According to GW (G0W0 from PBE), Al2AsSb (P-4m2) (-2% biaxial strain in the (001) plane) has a computed E_gap of 1.16 eV.

At the GGA-PBE level, FeSi-type RuSi (P2_13) shows a computed E_gap of 0.23 eV. In experiments on RuSi (P213), the band gap is 0.26 eV (electrical transport).

At the RPBE level, Co6 Mo1 W1 (P-6m2) shows a net spin moment of 0.20 μ_B/atom.

According to GGA-PBEsol, Ca2 Fe1 Mo1 Si2 (P-4m2) has a length of lattice vector a of 3.927 angstrom, a lattice parameter c of 7.594 angstrom, a ρ of 4.085 g cm⁻³, a mean NN distance of 2.643 angstrom, a smallest first-neighbour distance of calcium of 2.967 angstrom and a d_max from Ca to its first coordination shell of 3.228 angstrom.

At the GGA-PBE level, Cl4 F2 Na3 Sc1 (I4/mmm) (keeping the Na3ScF2Br4 lattice) (remark: doubtful) shows a direction-averaged hole mass mh (harmonic mean) of 4.665 m_e.

At the r²SCAN level, corundum V2O3 (R-3c) shows a max. atomic spin moment ms of 1.209 μ_B. As measured, it has an ordered moment of 1.2 μB (for V).

At the PBE+U level, Ca6 Co4 O15 Y2 (C2) shows a V/N of 14.1 A^3/atom.

At the GGA-PBE level, Ge3 In4 O14 Si1 (R-3m) (uniaxial strain ∥ [1-100]: -2%) shows a strain energy per atom of 2.647 meV/atom and a uniaxial tensile stress (negative in compression) of -4.077 GPa.

According to HSE, cubic perovskite KZnF3 (Pm-3m) (-0.8% uniaxial strain along [001]) has a computed minimum direct band gap of 7.403 eV.

According to r²SCAN+D3(BJ), W2TiMoSe8 (Pmm2) (-1% biaxial strain in the (010) plane) has a length of lattice vector a of 3.296 angstrom, a cell parameter along the b axis of 12.95 angstrom, a lattice parameter c of 5.755 angstrom, a ρ of 7.729 g cm⁻³, a mean NN distance of 2.522 angstrom and a smallest first-neighbour distance of tungsten of 2.519 angstrom.

At the GGA-PBE level, Al1 Ga1 N2 (Pmn2_1) (uniaxial strain ∥ [100]: -1.2%) shows a V/N of 11.1 A^3/atom.

According to rev-vdW-DF2, WMoTe4 (P-6m2) has an elastic stiffness constant C33 of 46.69 GPa, an elastic stiffness constant C44 of 20.82 GPa and a ν_VRH of 0.185.